First-principles data

Formula & Symmetry & System & Method & Cell volume per atom [A^3/atom] & expt. \\
\hline
alpha′-CoFe & - & ε$_{biax}$ = +2.4% in the (110) plane & DFT-PBEsol & 11 & unstrained CoFe (Pm-3m): volume 11.66 Å³/atom (diffraction) \\
scandium gallium aluminum nitride (ScGa$_2$Al$_2$N$_5$) & No. 160 & ε$_{biax}$ = -1% in the (0001) plane & DFT-PBEsol & 11 & - \\